DFT results

According to HSE06, MgScCu3Ag in R3m has a mean density of states in a window of roughly ±0.2 eV centred on EF of 0.427 states/eV per atom.
At the PBEsol level, ZnGeO3 (zinc metagermanate) in C2/c shows a one-third of the trace of the high-frequency dielectric tensor of 4.183 and an orientationally averaged refractive index in the long-wavelength limit of 2.045.
At the PET-MAD-S 1.6 (machine-learned potential) level, MgHgS2 in Cm shows a modulus of rigidity (Hill average) of 20.03 GPa, a Hill Young's modulus EH of 52.85 GPa, an isotropic Poisson ratio (VRH) of 0.319, a longitudinal sound velocity vl (polycrystalline) of 3.739 km/s, a polycrystalline shear wave velocity of 1.927 km/s and a θD^el of 228.4 K.
At the WC level, Sr2Au3Ge in R-3m (+1.5% biaxial strain in the (0001) plane, other dimensions held) shows a calculated electronic band gap of 0.00 eV.
According to PBEsol, In3NP2 in C222 (remark: without LO-TO splitting) has a top zone-centre optical mode of 465 cm^-1.
According to PBEsol, BaAs3 in C2/m (+1.6% biaxial strain in the (001) plane) has a cell volume per atom of 27.0 Å³/atom.
According to PET-OMat-S (machine-learned potential), Ta2Nb3W in R-3m has a modulus of rigidity (Hill average) of 56.12 GPa, a Hill Young's modulus EH of 154.0 GPa, an elastic modulus C11 of 260.4 GPa, an elastic modulus C12 of 152.2 GPa, an elastic modulus C13 of 171.4 GPa and an elastic modulus C33 of 296.9 GPa.
According to PBEsol, Ru2Al2Ge in P-3m1 (on the lattice of Co2Al2Ge) has a mean density of states in a window of roughly ±0.2 eV centred on EF of 0.444 states/eV per atom.
At the AM05 level, wurtzite silicon carbide (-3% uniaxial strain along [0001]) shows an E_strain of 16.12 meV/atom and a uniaxial stress (tension positive) of -16.64 GPa.
According to HSE06, LaCuZnGa2 in I-4m2 has a calculated electronic band gap of 0.00 eV.
According to PBEsol, MnAu2 in Immm has a lowest zone-center optical phonon frequency (negative if imaginary) of 115.2 cm^-1.
At the PET-OMAD-S (machine-learned potential) level, hcp aluminum in P6_3/mmc (+2.4% shear strain between [1-100] and [0001]) shows an E_strain of 0.381 meV/atom and a shear stress τ of 0.268 GPa.
According to SevenNet-l3i5 (machine-learned potential), TaNbCo10 in C2/m has a cell volume per atom of 11.8 Å³/atom.
At the r2SCAN level, TiPdAl in P63/mmc shows a calculated electronic band gap of 0.00 eV.
At the PBEsol level, CsRbSr2P2 in P4mm shows an elastic modulus C13 of 14.89 GPa, an elastic modulus C33 of 36.50 GPa, an elastic modulus C44 of 2.36 GPa and an isotropic Poisson ratio (VRH) of 0.345.
At the r2SCAN+D3(BJ) level, Zr4S5Se3 in Cm shows a ΔHf of -1.57 eV per atom.
At the HSE06 level, NbAl3 in P4/mmm shows a mean density of states in a window of roughly ±0.2 eV centred on EF of 0.303 states/eV per atom and a mean magnitude of the group velocity on the Fermi surface of 8.467 10⁵ m/s.
According to r2SCAN, Ti2Pt3 in I4/mmm has a lowest zone-center optical phonon frequency (negative if imaginary) of 61.59 cm^-1.
At the PBEsol level, TaNb2Au3 in P4/mmm (on the lattice of TaNb2Rh3) shows an average nearest-neighbor distance of 2.768 Å and a mean distance between the gold site and the 12 closest atoms of 2.791 Å.
According to HSE06, SrNiCuZn in R3m (remark: without LO-TO splitting) has a top zone-centre optical mode of 224 cm^-1.
At the PBEsol level, LuMgNO in P4/mmm (remark: doubtful: two programs disagree under PBEsol) shows a one-third of the trace of the high-frequency dielectric tensor of 7.530 and an orientationally averaged refractive index in the long-wavelength limit of 2.744.
According to PBEsol, TiAl3-type Pd3In (at 2.5 GPa) (remark: without LO-TO splitting) has a top zone-centre optical mode of 214 cm^-1.
At the HSE06 level, NaMgBi in R-3m shows a me* of 0.06 mₑ.
At the WC level, Cs2Mg2CuAgSe4 in C2/m shows a cell volume per atom of 28.4 Å³/atom.
According to HSE06, Heusler ZrAu2In in Fm-3m has a calculated electronic band gap of 0.00 eV.
According to MACE-MPA-0 (machine-learned potential), Sc3C in R-3m has an elastic modulus C44 of 18.20 GPa and an isotropic Poisson ratio (VRH) of 0.278.
At the PBEsol level, Zn3MoO6 in R3 shows a bulk modulus of 108 GPa.
At the HSE06 level, TiAg2Al in Fm-3m (remark: without LO-TO splitting) shows a top zone-centre optical mode of 231 cm^-1.
At the r2SCAN level, Co2FeSi in Fm-3m (+2.25% biaxial strain in the (001) plane) shows a lowest zone-center optical phonon frequency (negative if imaginary) of 247.1 cm^-1.
At the r2SCAN level, Sc3NiCu2 in Cmmm (at 4 GPa) shows a cell volume per atom of 15.9 Å³/atom.
At the DD-RSH-CAM level, In2GaAlAs3P in Cm (-2% biaxial strain in the (001) plane) shows a calculated direct gap Eg,dir of 1.374 eV.
According to PBEsol, orthorhombic lanthanum scandate in Pnma (-1.2% uniaxial strain along [010]) has a lowest zone-center optical phonon frequency (negative if imaginary) of 90.06 cm^-1, a one-third of the trace of the high-frequency dielectric tensor of 5.083 and an orientationally averaged refractive index in the long-wavelength limit of 2.255. As measured, LaScO3 (Pnma) has a refractive index of 2.15 (film, ellipsometry at 400 nm).